formula & symmetry & case & functional & remark & result & experiment \\
\hline
Zr2Pd2InBi & I-42d & - & PET-OMAD-S (machine-learned potential) & - & bulk modulus K 112 GPa & - \\
Zr4NO(110) surface & I41md, No. 109 & 8.0 Å thick film & DFT-PBEsol & - & surface formation energy 2.51 J m-2 & - \\
Fe2Pd7 & Fmmm & neutral Pd vacancy (next to 4 Fe and 8 Pd), 27-atom cell & DFT-r2SCAN & - & near-Fermi-level density of states (DOS, window half-width ≈ 0.4 eV) 0.600 states/eV per atom; spin polarization around the Fermi energy -50.15 %; net spin magnetisation per cell 27.09 Bohr magnetons; highest spin magnetic moment among all atomic sites 3.574 Bohr magnetons & - \\
CaAuPb2 & P4/nmm & - & HISS & - & near-Fermi-level density of states (DOS, window half-width ≈ 0.4 eV) 0.385 states/eV per atom & - \\
Hf4ZrS8Te2 & P3m1 & As substituting for S (site 2 of 8), 1 in 24 & SCAN+rVV10 & - & near-Fermi-level density of states (DOS, window half-width ≈ 0.4 eV) 0.202 states/eV per atom & - \\
VCl3 & P-31m, No. 162 & neutral v_V, 24-atom simulation cell & HSE06+D3(BJ) & doubtful & computed largest gap near EF 1.707 eV & VCl3 (R-3): band gap = 2.08 eV (film, 1 layer, 4.3 K, scanning tunnelling spectroscopy) \\
La3Bi7 & Cmmm, No. 65 & - & DFT-PBEsol & - & lowest ω_opt(Γ) (< 0 if imaginary) 19.38 cm-1 & - \\
ThCd2 & P6/mmm & In substituting for Cd, 4.17% In & DFT-r2SCAN & - & near-Fermi-level density of states (DOS, window half-width ≈ 0.4 eV) 0.699 states/eV per atom & - \\
PuOI & P4/nmm, No. 129 & 2D form, layer count 1 & rev-vdW-DF2+SOC & doubtful & near-Fermi-level density of states (DOS, window half-width ≈ 0.2 eV) 1.690 states/eV per atom & - \\
FeCo5Ni6 & Immm, No. 71 & - & EAM (force field) & - & Voigt–Reuss–Hill shear modulus 70.62 GPa; E_VRH 186.7 GPa; largest normal-mode wavenumber at the simulation cell's Brillouin-zone center 316.5 cm-1; Hill-averaged Poisson ratio 0.322; polycrystalline P-wave velocity 5.524 km/s; polycrystalline transverse sound velocity 2.833 km/s & - \\
ZrW2MoN2(110) surface & P4mm, No. 99 & 4.3 Å thick film & r²SCAN+rVV10 & doubtful & near-Fermi-level density of states (DOS, window half-width ≈ 0.2 eV) 0.872 states/eV per atom & - \\
Ni2CuAl4(11-20) surface & R-3m, No. 166 & 4.1 Å thick film & DFT-r2SCAN & - & surface formation energy 1.57 J m-2 & - \\